DFT results

Ga2PSb in C2/m, (010) surface, 3.7 Å thick film; LDA (remark: doubtful); density of states N(E) averaged over approximately EF ± 0.2 eV: 0.504 states/eV per atom
Ti4CoCu3 in I4mm, (100) surface, 10.7 Å thick film; LDA; E_vac − EF: 4.40 eV
chalcopyrite zinc germanium arsenide, Ag_Ge, 1-in-8 replacement; GGA-PBEsol; substitution energy E_sub: 1.72 eV
Mg14ZrNi in P-6m2, neutral V_Mg (next to 10 Mg and 2 Zr), 32-atom supercell, elemental reference states; r²SCAN; E_f: 1.41 eV
Mg2In2La2PtLi in P1; MACE-MPA-0 (machine-learned potential); atomic volume: 24.0 Å³ per atom
InAl3Sb4 in R3m, (11-20) surface, 11.1 Å film; HSE; nearest-neighbor distance averaged over all atoms: 2.677 Å; geometric slab thickness excluding atomic radii: 9.826 Å; closest atom–atom distance: 2.635 Å
Pt2Ga3 in C2/m; PET-OMat-S (machine-learned potential); atomic volume: 17.0 Å³ per atom; vs measured: Pt2Ga3 (P-3m1): volume = 15.95 Å³/atom (diffraction)
SnSi7C2 in Cm, neutral Li_i, supercell size: 30 atoms; HSEsol; density of states N(E) averaged over approximately EF ± 0.4 eV: 0.098 states/eV per atom
PtIn2 in Fm-3m, Co substituting for Pt, 1 in 8; LDA; density of states N(E) averaged over approximately EF ± 0.4 eV: 0.454 states/eV per atom
InGa5Te3Se3, neutral Te_Ga (site 5 of 5) in a sheet, supercell size: 36 atoms; GGA-PBEsol (remark: doubtful); E_vac − EF: 4.47 eV
Y4N3 in R-3m, (11-20) surface, 5.2 Å film; MACE-MPA-0 (machine-learned potential); surface formation energy: 1.55 J/m²
Zr5TiNbBi in Amm2; r²SCAN; density of states N(E) averaged over approximately EF ± 0.4 eV: 1.048 states/eV per atom; modulus of rigidity (Hill average): 29.99 GPa; modulus of elasticity (Hill average): 81.76 GPa; Voigt-Reuss-Hill Poisson ratio ν_VRH: 0.363; longitudinal sound speed in the polycrystalline material: 4.276 km s⁻¹; S-wave velocity of the polycrystalline material: 1.982 km s⁻¹
Pb4S2TeSe, freestanding sheet; SevenNet-l3i5 (machine-learned potential); enthalpy of mixing from the two-dimensional end members Pb2SSe and Pb2STe of the same structure type: -1.104 meV per atom
Zr6In2N in Fm-3m; GGA-PBEsol; incompressibility: 123 GPa
La2Pt2Si3Ge in Amm2; GGA-PBEsol; longitudinal sound speed in the polycrystalline material: 4.819 km s⁻¹; S-wave velocity of the polycrystalline material: 2.631 km s⁻¹; θD from the mean sound velocity: 324.4 K
CaY2Zn2 in P4/mbm, (101) surface, 11.8 Å film; HISS; E_vac − EF: 3.06 eV
In3TaO4 in Imm2; SCAN (remark: doubtful); conduction-band effective mass: 0.45 mₑ
TiTaZnC in R3m, (11-20) surface, 4.6 Å film; r²SCAN; density of states N(E) averaged over approximately EF ± 0.2 eV: 0.715 states/eV per atom
KHO in P21/c, (010) surface, 5.9 Å thick film; r²SCAN; electron affinity (EA): 0.54 eV
MgPb2Sn2S5 in R3m, (11-20) surface, 8.0 Å film; HSE; nearest-neighbor distance averaged over all atoms: 2.590 Å; geometric slab thickness excluding atomic radii: 7.218 Å; closest atom–atom distance: 2.469 Å
Ga6Al2P7Sb in P1, neutral Ga_P (site 7 of 7), 32-atom supercell, elemental reference states; MACE-MPA-0+D3(BJ) (machine-learned potential); E_f: 1.75 eV
V4Cr3Ru in Pmmm; HSE; ΔEf: 0.11 eV atom⁻¹
Pt14BiSi20 in P1, small pair separation; GGA-PBEsol; density of states N(E) averaged over approximately EF ± 0.4 eV: 0.276 states/eV per atom
SrMgLaIn in F-43m; PET-OMAD-S (machine-learned potential); lowest Γ-point phonon frequency excluding acoustic modes (imaginary reported as negative): 87.68 cm-1
MgTi2Rh3 in P4/mmm, neutral V_Ti, 24-atom supercell, elemental reference states; SG4; E_f: 2.59 eV
MnZn2O3 in Cc; HSE; computed widest gap in the density of states around EF: 1.836 eV; computed E_gap (HOMO-LUMO): 1.836 eV; largest atomic spin magnetic moment: 4.472 μB
VMo2NbSe8 in P-6m2, As substituting for Se (site 4 of 4), 1 in 24; r2SCAN+D3(BJ) (remark: doubtful); density of states N(E) averaged over approximately EF ± 0.4 eV: 0.260 states/eV per atom; degree of spin polarisation around EF: 8.06 %; total magnetic moment per cell: 5.198 μB
SrNiAl2 in Cmcm, (110) surface, 7.7 Å thick film; GGA-PBEsol; surface formation energy: 1.11 J/m²
UMnO4 in Imma, neutral V_Mn, supercell size: 24 atoms; HSE; computed widest gap in the density of states around EF: 0.919 eV; computed E_gap (HOMO-LUMO): 0.000 eV; total magnetic moment per cell: 13 μB; largest atomic spin magnetic moment: 4.061 μB
LaTiSb2 in P4/nmm, neutral La vacancy, 32-atom cell, from the pure elements; HSE (remark: doubtful: it includes the strain energy of another functional's geometry); E_f: 4.09 eV
cubic perovskite strontium metasilicate, Ir_Si, 12.5% Ir doping; r²SCAN; lattice parameter along the a axis: 3.699 Å; mean dopant–neighbour distance over the 6 closest atoms: 1.983 Å; relative change in volume per atom: 3.458 %
Nb4InB2P in P-6m2; PET-OMAD-S (machine-learned potential); modulus of rigidity (Hill average): 95.14 GPa; modulus of elasticity (Hill average): 237.5 GPa; elastic tensor component C11: 261.7 GPa; elastic tensor component C12: 95.76 GPa; elastic tensor component C13: 107.8 GPa; elastic tensor component C33: 269.8 GPa